DFT results

1. Mo$_{2}$As$_{3}$ (C2/m, no. 12), +1% uniaxial strain along [001]: PBEsol+DMFT computed band gap 0.0 eV
2. Sr$_{3}$Al$_{3}$Si$_{2}$VO$_{14}$ (P321, no. 150): PBEsol (remark: doubtful) hole mass (harmonic mean over directions) 3.371 m_e
3. CsScTe$_{2}$ (P6$_{3}$/mmc, no. 194), on the lattice of RbScTe2: SevenNet-0 (machine-learned potential) bulk modulus 34 GPa
4. antiperovskite Ca$_{3}$SnO (Pm$\bar{3}$m, no. 221), +0.75% uniaxial strain along [111]: r²SCAN volume 23 Å³ per atom [experiment: unstrained Ca3SnO (Pm-3m): volume 22.59 Å³/atom (diffraction)]